- copper beryllium telluride (Cu2Be3Te4) (No. 6): r²SCAN+rVV10 volume 21.5 Å³/atom
- Al3Ga3Os4Ru5Si9 (No. 2): r²SCAN calculated least direct gap 0.35 eV
- sodium bismuth sulfide (NaBi3S5) (No. 12): DD-RSH-CAM with spin-orbit coupling calculated band gap 1.07 eV
- TiSn5O3 (P21): r²SCAN density 5.27 g/cm³, energy above competing phases 127 meV/atom, cohesive energy 4.57 eV/atom, states at Fermi level 0.00 per eV per atom
- sodium copper hafnium selenide (NaCu3HfSe4) (No. 215), temperature: 300: Boltzmann equation in PET-MAD, on a structure that the potential relaxed and DFT didn't mean lattice thermal conductivity at 300 K by the Boltzmann equation in a learned potential 1.05 W/(m K), lattice thermal conductivity in its best direction at 300 K by the Boltzmann equation in a learned potential 1.05 W/(m K), lattice thermal conductivity in its worst direction at 300 K by the Boltzmann equation in a learned potential 1.05 W/(m K), ratio of the best direction's lattice thermal conductivity to the worst's at 300 K by the Boltzmann equation in a learned potential 1.00, mean lattice thermal conductivity with one isotope of each element at 300 K by the Boltzmann equation in a learned potential 1.05 W/(m K), mean width of the phonons, as a share of their frequency, at 300 K by the Boltzmann equation in a learned potential 6.46 %
- Bi2WO6 (Pca21): r²SCAN net magnetic moment 0.00 μB/atom
- AcMg2Cd4 (I4/mmm): r²SCAN volume 24.4 Å³/atom
- lead zirconium titanium oxide (Pb2ZrTiO6) (No. 160): r²SCAN electronic permittivity by r2SCAN 6.11; vs expt.: PbZr0.5Ti0.5O3 (perovskite, P4mm): electronic permittivity = 5.64 (film, spectroscopic ellipsometry)